Computed values

Q: What does DFT-PBEsol give for Nb2C in P-3m1 (+3.6% shear strain between [1-100] and [11-20])?
A: The D(E) averaged from about 0.2 eV below to about 0.2 eV above E$_{F}$ is 0.480 states/eV per atom, the average Fermi velocity is 2.939 10⁵ m/s, the strain energy E$_{s}$ is 7.560 meV/atom and the tangential stress is 4.910 GPa.

Task: estimate the DFT-r2SCAN result for the Ca-Li-Sn compound Ca$_{4}$LiSn$_{2}$ in R$\bar{3}$m.
Answer: cell volume per atom 30.7 Å³ per atom

Task: estimate the optB88-vdW result for Hf$_{3}$TaSe$_{7}$Te in P3m1.
Answer: computed band gap 0.00 eV

Task: estimate the mBEEF result for the Mn-Ga compound Mn$_{3}$Ga$_{4}$ in Immm (remark: doubtful: it includes the strain energy of another functional's geometry).
Answer: ΔH$_{f}$ -0.06 eV atom⁻¹

Task: estimate the DFT-PBEsol result for calcium cobalt gold silicide (CaCoAuSi$_{2}$) in I$\bar{4}$m2.
Answer: net spin moment 0.21 μB/atom

Task: estimate the rev-vdW-DF2 result for SbTeBr in P3m1.
Answer: threshold energy for strong absorption (10 per micrometer) 1.593 eV, optical reflectance for 589 nm light 48.32 %, real part of the complex refractive index at 589 nm 5.019, extinction coefficient k at 589 nm 1.619, real part of the complex refractive index at 193 nm 0.747 and extinction coefficient k at 193 nm 1.176

Q: What does PET-MAD-S 1.6 (machine-learned potential) give for Pb$_{3}$Zn$_{2}$S$_{2}$Te$_{3}$ in Imm2?
A: The cell volume per atom is 34.0 Å³ per atom.

Task: estimate the DFT-PBEsol result for tantalum vanadium gallium silicide (Ta$_{4}$V$_{6}$GaSi) in P$\bar{3}$m1.
Answer: ΔH$_{f}$ -0.28 eV atom⁻¹

Q: What does M06-SX give for Ac$_{2}$SeTeBr$_{2}$ in P$\bar{3}$m1?
A: The CBM effective mass is 0.28 m₀.

Q: What does DFT-r2SCAN give for indium lead sulfide (In$_{2}$PbS$_{5}$) in P1 (using the In$_{2}$SnS$_{5}$ cell parameters)?
A: The reciprocal of the direction-averaged inverse hole effective mass is 0.699 m₀.

Q: What does DFT-r2SCAN give for molybdenum manganese gallium carbide (MoMnGaC) in P$\bar{3}$m1?
A: The c$_{13}$ is 141.2 GPa, the c$_{33}$ is 291.6 GPa, the c$_{44}$ is 120.7 GPa, the maximum spin magnetic moment on a single atom is 2.476 Bohr magnetons, the Poisson's ratio from the Hill-averaged bulk and shear moduli is 0.257 and the longitudinal acoustic velocity (polycrystalline average) is 6.203 km s⁻¹.

Task: estimate the DFT-r2SCAN result for cesium technetium fluoride (Cs$_{2}$TcF$_{6}$) in P$\bar{3}$m1 (strained +0.75% in shear between [1$\bar{1}$00] and [0001]) (remark: doubtful: the average over energy may be far from the value at the Fermi level itself, and can even change the other way).
Answer: D(E) averaged from about 0.2 eV below to about 0.2 eV above E$_{F}$ 1.828 states/eV per atom

Task: estimate the SevenNet-0 (machine-learned potential) result for barium bismuth oxide (Ba$_{5}$Bi$_{2}$O$_{2}$) in P4/mmm.
Answer: cell volume per atom 36.0 Å³ per atom

Q: What does PET-OMat-S (machine-learned potential) give for TaGeSb in P4/nmm?
A: The c$_{44}$ is 78.19 GPa, the Poisson's ratio from the Hill-averaged bulk and shear moduli is 0.261, the longitudinal acoustic velocity (polycrystalline average) is 4.568 km s⁻¹, the polycrystalline transverse sound velocity is 2.596 km s⁻¹ and the Debye temperature from elastic constants is 319.3 K.

Task: estimate the r²SCAN+D3(BJ) result for C6H3I2NSe3 in P-1.
Answer: CBM effective mass 1.03 m₀

Q: What does SevenNet-l3i5 (machine-learned potential) give for strontium lanthanum lead oxide (SrLa$_{2}$PbO$_{6}$) in R$\bar{3}$?
A: The softest optical mode frequency at q = 0 (negative if unstable) is 101.0 cm⁻¹.

Task: estimate the DFT-PBEsol result for the Mn-Pt compound Mn$_{3}$Pt in P$\bar{4}$m2 ((100) in-plane biaxial strain of +4.5%).
Answer: cell volume per atom 13.2 Å³ per atom
Experiment gives unstrained Mn3Pt (Pm-3m) a volume of 14.08 Å³/atom (diffraction).

Task: estimate the DFT-PBEsol result for iridium nickel tin carbide (Ir$_{2}$Ni$_{4}$Sn$_{2}$C) in P4/mmm.
Answer: cell volume per atom 12.9 Å³ per atom

Q: What does DFT-r2SCAN give for barium lanthanum magnesium sulfide (BaLa$_{2}$MgS$_{5}$) in I4/mcm?
A: The computed band gap is 1.83 eV.

Task: estimate the CHGNet 0.3.0 (machine-learned potential) result for Ba3FeTa2O9 in P-3m1 (+3% biaxial strain in the (0001) plane).
Answer: cell volume per atom 14.8 Å³ per atom

Q: What does DFT-r2SCAN give for titanium oxide (Ti$_{6}$O) in P$\bar{3}$1m ((11$\bar{2}$0) in-plane biaxial strain of -1.2%)?
A: The cell volume per atom is 15.0 Å³ per atom.
As measured, unstrained Ti6O (P-31m) has a volume of 15.43 Å³/atom (diffraction).

Q: What does DFT-r2SCAN give for Ga$_{4}$NP$_{3}$ in P3m1 (uniaxial strain ε = +1% along [1$\bar{1}$00])?
A: The unit-cell parameter a is 3.721 Å, the c-axis lattice parameter is 12.13 Å, the ρ$_{calc}$ is 4.435 g/cm3, the mean nearest-neighbour distance is 2.204 Å, the shortest N–X distance (X in the first shell) is 1.961 Å and the maximum first-shell N–neighbour separation r$_{max}$ is 2.243 Å.

Task: estimate the MACE-MPA-0 (machine-learned potential) result for La6Al2NO in Fm-3m (-2% biaxial strain in the (110) plane).
Answer: strain energy E$_{s}$ 7.907 meV/atom and mean biaxial stress (tension positive) -2.515 GPa

Q: What does DFT-PBEsol give for Sc$_{4}$Te$_{3}$Se in Cmmm (uniaxial strain ε = +2.4% along [100])?
A: The cell volume per atom is 23.3 Å³ per atom.

Q: What does MACE-MPA-0 (machine-learned potential) give for Ge6SSeTe4 in Cm?
A: The cell volume per atom is 32.5 Å³ per atom.

Q: What does DFT-r2SCAN give for the Cu-In compound Cu$_{5}$In$_{4}$ in I4/mmm?
A: The ρ$_{calc}$ is 8.613 g/cm3, the mean nearest-neighbour distance is 2.622 Å, the unit-cell parameter a is 8.598 Å, the c-axis lattice parameter is 4.053 Å and the mean In-site bond distance (CN = 12) is 2.952 Å.

Q: What does DFT-r2SCAN give for the Ni-Ag compound Ni$_{4}$Ag$_{5}$ in I4/mmm?
A: The D(E) averaged from about 0.2 eV below to about 0.2 eV above E$_{F}$ is 0.563 states/eV per atom, the DOS spin polarization near E$_{F}$ is -47.72 %, the modulus of rigidity (Hill average) is 43.76 GPa, the E$_{Hill}$ is 117.8 GPa, the c$_{11}$ is 189.5 GPa and the c$_{12}$ is 76.62 GPa.

Task: estimate the evGW@r²SCAN result for Mg3La2O6 in R3m.
Answer: computed band gap 3.55 eV

Task: estimate the SevenNet-l3i5 (machine-learned potential) result for ordered Ba₀.₅Sr₀.₅HfO₃ in I4̄2m.
Answer: ΔH$_{f}$ -3.38 eV atom⁻¹

Q: What does DFT-PBEsol give for barium zinc sulfide (Ba$_{2}$ZnS$_{3}$) in Pnma?
A: The CBM effective mass is 0.55 m₀.

Task: estimate the MACE-MPA-0 (machine-learned potential) result for barium aluminum selenide (Ba$_{3}$Al$_{2}$Se$_{6}$) in I4/mmm (remark: without LO-TO splitting).
Answer: highest phonon wavenumber at q = 0 (without LO–TO splitting) 351 cm⁻¹

Q: What does r²SCAN+rVV10 give for Mo$_{2}$SSe$_{3}$ in Cm?
A: The computed band gap is 0.98 eV.